Crystal & Space group & System & Functional & Remark & Result & experiment \\
\hline
LuAgO2 & P63/mmc, hexagonal & - & DD-RSH-CAM & - & calculated Eg^dir 4.957 eV & - \\
Ta4Mo & I4/m, tetragonal & - & DFT (PBEsol) & - & mean density of states in a window of roughly ±0.2 eV centred on EF 1.052 states/eV per atom & - \\
Ce2PdPt5Al4 & Cmmm & on the lattice of Ca2PdPt5Al4 & HSEsol & - & DOS spin polarization near EF 4.16 %; largest atomic spin magnetic moment 0.993 μB & - \\
S & P21/c & - & PET-OMat-S+D3(BJ) (machine-learned potential) & - & average volume per atom 23.2 Å³/atom & volume = 24.30 Å³/atom (diffraction) \\
ScSb3Se4Te2 & Cm, monoclinic & -2% strain applied along the [010] axis & mTASK & doubtful & me* 0.34 m_0 & - \\
SrBi2TiO6 & R3, rhombohedral & at 3 gigapascals & DFT (PBEsol) & doubtful & me* 1.49 m_0 & - \\
ordered SnS1.25Te0.75 & P3m1, trigonal & - & r²SCAN+D3(BJ) & - & unit-cell edge length a 3.819 angstrom; c 24.96 angstrom; density 5.363 g/cm^3; ⟨dNN⟩ 2.706 angstrom & - \\
HfNbCGe & P-3m1 & +2.4% biaxial strain in the (11-20) plane & r2SCAN meta-GGA & - & unit-cell edge length a 3.312 angstrom; c 13.32 angstrom; density 9.551 g/cm^3; ⟨dNN⟩ 2.374 angstrom; shortest Ge nearest-neighbour distance 2.794 angstrom; longest Ge bond length in the first coordination shell 2.881 angstrom & - \\
Zr2TiCo2Si3 & Cmc21, orthorhombic & biaxially strained by +2% in the (001) plane & r2SCAN meta-GGA & - & average volume per atom 15.2 Å³/atom & - \\
Zn3N2 & C2/m, monoclinic & - & DFT (PBEsol) & - & mean density of states in a window of roughly ±0.4 eV centred on EF 0.033 states/eV per atom & - \\
Sc3CuO & Cmcm, orthorhombic & - & DFT (PBEsol) & - & mean density of states in a window of roughly ±0.2 eV centred on EF 0.864 states/eV per atom & - \\
La2Ir3GaSi4 & P-4m2 & - & HSE06 hybrid DFT & doubtful: it includes the strain energy of another functional's geometry & E_form -0.99 eV/atom & - \\
SnC2Si13 & P-42m & - & MACE-MPA-0 (machine-learned potential) & without LO-TO splitting & top zone-centre optical mode 498 cm⁻¹ & - \\
ordered Cs0.5K0.5MgSb0.75As0.25 & I4mm, tetragonal & - & HSE06 hybrid DFT & - & me* 0.18 m_0 & - \\
Pt2Fe5Pd3 & P2/m, monoclinic & - & TM & - & mean density of states in a window of roughly ±0.2 eV centred on EF 0.636 states/eV per atom; DOS spin polarization near EF -45.40 %; largest atomic spin magnetic moment 2.967 μB & - \\
ordered BeZnS0.5Te1.5 & Pmm2, orthorhombic & at 1.5 gigapascals & r2SCAN meta-GGA & - & optical absorption threshold at 10 per micron 3.341 eV; reflectivity R(λ = 589 nm) 23.72 %; refractive index n (λ = 589 nm) 2.899; optical constant k at λ = 589 nm 0.009; refractive index n (λ = 193 nm) 2.121; optical constant k at λ = 193 nm 2.637 & - \\
C4N5S3 & P-1 & - & r²SCAN+D3(BJ) & - & mean density of states in a window of roughly ±0.4 eV centred on EF 0.182 states/eV per atom & - \\
Pb4Sn2STe5 & P3m1 & - & r2SCAN meta-GGA & - & min. optical phonon freq. at Γ (imag. as negative) -26.95 cm⁻¹ & - \\
W7O6F30 & R-3, rhombohedral & - & rVV10 & - & calculated Eg^dir 3.109 eV & - \\
B3AlNP3 & Amm2, orthorhombic & - & MN12-SX & - & calculated band-gap energy 1.11 eV & - \\
Ba2Zn7Cd & P-4m2 & - & optPBE-vdW & - & average volume per atom 23.9 Å³/atom & - \\
Ni3GeTe4 & I-42m, tetragonal & - & DFT (PBEsol) & - & mean density of states in a window of roughly ±0.2 eV centred on EF 0.658 states/eV per atom & - \\
CoCu15 & P-6m2, hexagonal & - & DFT (PBEsol) & doubtful & total magnetic moment per atom 0.06 μB per atom & - \\
Y3CuSnSe7 & P63, hexagonal & lattice parameters set to La3CuSnSe7 values & HSE06 hybrid DFT & - & calculated Eg^dir 2.296 eV & - \\